Calculated properties

Task: estimate the HSEsol result for Ta2Ge [I4/mmm] (on the lattice of Ta2Sn) (remark: without LO-TO splitting).
Answer: highest zone-center phonon frequency 159 cm⁻¹

Q: What does DFT-LDA give for PtN2O2 [R-3m] (P = 3 GPa) (remark: without LO-TO splitting)?
A: The highest zone-center phonon frequency is 2386 cm⁻¹.

Task: estimate the HSE result for AlPbAgTe3 [Cm] (remark: without LO-TO splitting).
Answer: highest zone-center phonon frequency 322 cm⁻¹

Q: What does Stillinger-Weber (force field) give for CdZn4S3Te2 [R3m] (at 2 GPa) (remark: without LO-TO splitting)?
A: The highest zone-center phonon frequency is 451 cm⁻¹.

Q: What does GGA-PBEsol give for Hf2OSe [P6_3/mmc] (remark: without LO-TO splitting)?
A: The highest zone-center phonon frequency is 368 cm⁻¹.

Q: What does GGA-PBEsol give for Be4KSb3 [P4/mmm] (remark: without LO-TO splitting)?
A: The highest zone-center phonon frequency is 453 cm⁻¹.

Task: estimate the HSE result for PdLaGe2Si [I4mm] (+2% biaxial strain in (100), no Poisson relaxation) (remark: without LO-TO splitting).
Answer: highest zone-center phonon frequency 313 cm⁻¹

Q: What does r²SCAN give for Al2In2Sc3N7 [R-3m] (biaxially strained by +2% in the (0001) plane) (remark: without LO-TO splitting)?
A: The highest zone-center phonon frequency is 685 cm⁻¹.

Q: What does GGA-PBEsol give for MgGeN2 [P3m1] (remark: without LO-TO splitting)?
A: The highest zone-center phonon frequency is 822 cm⁻¹.

Task: estimate the r2SCAN+rVV10 result for TiSTe [C2/m] (remark: without LO-TO splitting).
Answer: highest zone-center phonon frequency 364 cm⁻¹

Task: estimate the GGA-PBEsol result for Al2InP3 [Imm2] (remark: without LO-TO splitting).
Answer: highest zone-center phonon frequency 438 cm⁻¹

Task: estimate the r²SCAN result for GaAl3O4 [P1] (+2.4% axial strain along [001] at fixed cross-section) (remark: without LO-TO splitting).
Answer: highest zone-center phonon frequency 725 cm⁻¹

Task: estimate the r²SCAN result for Ti4N5 [I4/m] (remark: without LO-TO splitting).
Answer: highest zone-center phonon frequency 639 cm⁻¹

Q: What does r²SCAN give for NbHfSi2C4 [P3m1] (biaxially strained by -1.5% in the (0001) plane) (remark: without LO-TO splitting)?
A: The highest zone-center phonon frequency is 826 cm⁻¹.

Q: What does HSE give for GeSiO3 [R-3] (remark: without LO-TO splitting)?
A: The highest zone-center phonon frequency is 824 cm⁻¹.

Q: What does GGA-PBEsol give for SiO2 [Ibam] (-3.6% axial strain in the [100] direction) (remark: without LO-TO splitting)?
A: The highest zone-center phonon frequency is 1203 cm⁻¹.
As measured, unstrained SiO2 (P42/mnm) has a highest zone-centre phonon of 966.2 cm⁻¹ (Raman).

Task: estimate the PBEsol+D3 result for P3O4Br [P4/mmm] (remark: without LO-TO splitting).
Answer: highest zone-center phonon frequency 592 cm⁻¹

Q: What does r²SCAN give for Ti4RhPd [P4/mmm] (-2% biaxial strain in the (001) plane) (remark: without LO-TO splitting)?
A: The highest zone-center phonon frequency is 331 cm⁻¹.

Task: estimate the rVV10 result for Bi4P2Se3 [P-3m1] (remark: without LO-TO splitting).
Answer: highest zone-center phonon frequency 241 cm⁻¹

Task: estimate the GGA-PBEsol result for Al2Sc2YN5 [I4/mmm] (remark: without LO-TO splitting).
Answer: highest zone-center phonon frequency 750 cm⁻¹

Q: What does r2SCAN+D3(BJ) give for gamma-nitrogen (N) (P = 3 GPa) (remark: without LO-TO splitting)?
A: The highest zone-center phonon frequency is 2422 cm⁻¹.
In experiments on N2 (Pa-3) at ambient pressure, the highest zone-centre phonon is 2328 cm⁻¹ (Raman).

Task: estimate the GGA-PBEsol result for Pt2Al3 [I4/mmm] (on the lattice of Co2Al3) (remark: without LO-TO splitting).
Answer: highest zone-center phonon frequency 451 cm⁻¹

Task: estimate the optB88-vdW result for CoB [P-6m2] (remark: without LO-TO splitting).
Answer: highest zone-center phonon frequency 562 cm⁻¹

Q: What does PET-MAD-S 1.6 (machine-learned potential) give for AuCd-type PtMo (-1% axial strain in the [001] direction) (remark: without LO-TO splitting)?
A: The highest zone-center phonon frequency is 223 cm⁻¹.